DFT results

CsSbAsS4 [P-1] by r²SCAN+rVV10 → incompressibility 19 GPa
ErCu3S3 [R-3] by r2SCAN → mass per unit volume 6.27 g cm⁻³, E_hull (compound itself excluded from the hull) -2 meV per atom [experiment: ErCu3S3 (trigonal, P-3): density = 6.2 g/cm³ (direct density measurement)]
MgSc4S7 [Cm] by r²SCAN+rVV10 → magnetic moment per atom 0.0 μB per atom
Cu2MnAlSe4 [I-4] by HSE06 (remark: the magnetic order is undecided) → maximum atomic magnetic moment μ_max 4.33 μB, magnetic polarization J 0.26 T, energy of the lowest non-ferromagnetic order relative to the ferromagnetic state 79 meV per magnetic atom
AuCdSn [F-43m] by r2SCAN → electrical resistivity due to phonon scattering at 300 K in the direction of highest conductivity, calculated with r²SCAN 9.06 μΩ cm
spinel CoGa2O4 by PBEsol, on the structure from r²SCAN+U → ε∞ (PBEsol) 5.48
IrB3 [P63/mmc], (10-11) surface by r2SCAN → vacuum work function 5.1 eV
KInSe2 [I-42d], (110) surface by r²SCAN+rVV10 → E_surf 0.5 J/m^2
CsRb2Au7 [Amm2] by r2SCAN → cell volume per atom 28 Å³/atom
(111) A15 Ti3Au surface by r²SCAN+rVV10 → E_surf 2.4 J/m^2
Ca2RuIrO6 [P21/c] by r2SCAN (remark: the magnetic order is undecided) → magnetic moment per atom 0.3 μB per atom
CaAg4Al [Cmmm] by r2SCAN → shear modulus G 30 GPa, Young's modulus E 80 GPa
AgCuAl2S4 [I-4] by rev-vdW-DF2 → E_f -0.8 eV atom⁻¹
Li2In2GeS6 [Cc] by DD-r²SCANH with spin-orbit coupling → computed energy band gap 3.7 eV [experiment: band gap = 3.45 eV (powder)]
KTaO3 [Pm-3m] by MPB, on r²SCAN with the gap of HSE06 → min. pitch of two adjacent waveguides operating at 633 nm 965 nm
TiRuSi [Ima2] by r2SCAN → mass per unit volume 6.95 g cm⁻³, E_hull (compound itself excluded from the hull) -14 meV per atom, cohesive energy per atom 6.14 eV atom⁻¹, DOS(EF) 0.31 per eV per atom